Simulation summary

Crystal, Space group, Theory, Result, experimental value
WZ indium phosphide, -, LDA, shear modulus (Hill average) 33.39 GPa; Young's modulus (Hill average) 86.52 GPa; elastic constant C11 118.7 GPa; elastic constant C12 51.83 GPa; elastic constant C13 39.03 GPa, "InP (F-43m): shear modulus = 34.3 GPa (isotropic average of measured elastic constants), Young's modulus = 89 GPa"
Pb2AsVO6, P4/mmm, PET-OMat-S (machine-learned potential), shear modulus (Hill average) 73.46 GPa; Young's modulus (Hill average) 190.2 GPa; elastic constant C11 247.4 GPa; elastic constant C12 133.6 GPa; elastic constant C13 103.5 GPa; elastic constant C33 222.2 GPa, -